Simulation summary

r²SCAN+U+rVV10 predicts that Y2CoSnO6 (space group Pmc21) has an average volume per atom of 13.2 A^3/atom.
r²SCAN+rVV10 gives InZrSbO6 (space group P321) a theoretical band gap of 3.51 eV.
HSE predicts that ZnSiO3 (space group R-3) has a theoretical band gap of 4.91 eV.
HSE predicts that Li3PO4 (space group I-42m) has a theoretical band gap of 8.00 eV. In experiments on Li3PO4 (Pnma), the optical gap is 8.37 eV (single crystal, 78 K, optical absorption edge at K = 100 cm-1).
r²SCAN+U predicts that 2H-CuFeO2 (space group P63/mmc) has an average volume per atom of 11.5 A^3/atom. Experiment gives it a volume of 11.42 Å³/atom (diffraction).
r²SCAN predicts that CaRuSiO5 (space group C2/c) has a largest site-resolved magnetic moment of 0.85 μB, a μ_0M_s of 0.00 T and an energy advantage of parallel spin alignment over the best alternative arrangement of -135 meV per magnetic atom.
r²SCAN+rVV10 predicts that Ir2CrO7 (space group Cmmm) (remark: the magnetic order is undecided) has a net magnetization of 0.10 μB/atom.
r²SCAN+rVV10 predicts that InHfPo (space group P4/nmm) has a formation enthalpy of -0.34 eV/atom.
r²SCAN predicts that MoCrSc2N5 (space group P21/m) has a formation enthalpy of -1.24 eV/atom.
r²SCAN predicts that In2ScN3 (space group Pc) has a theoretical band gap of 0.00 eV.
r²SCAN+rVV10 gives Re2LaAs5 (space group P-1) (NSP calculation) a formation enthalpy of -0.46 eV/atom.
r²SCAN+U predicts that CaMn2F6 (space group P-3m1) has a net magnetization of 0.00 μB/atom.